Simulation summary

Formula	Space group	Case	Method	Remark	Result	measured
PdNiGe2	Pmn21	(010) surface, 5.6 Å film	PBE	-	surface energy 1.27 J/m²	-
natrotantite (Ta₄Na₂O₁₁)	-	Na-site Ag (Ag(Na)), site fraction 1/4	HSE03	-	calculated widest gap near the Fermi level 4.238 eV; calculated gap between filled and empty levels 4.238 eV	undoped Ta4Na2O11 (R-3c): band gap = 4.1 eV (powder, UV-vis diffuse reflectance)
PtTiSeS₂Te	-	nanosheet	PBEsol	doubtful	density of states within about 0.4 eV of the Fermi level 0.245 states/eV per atom	-
CrTi₂N₃	I4/mmm	(110) face, 8.4 Å thick film	PBE	-	density of states within about 0.2 eV of the Fermi level 0.270 states/eV per atom; spin polarisation near the Fermi level -12.36 %; largest spin moment on one atom 2.673 μB	-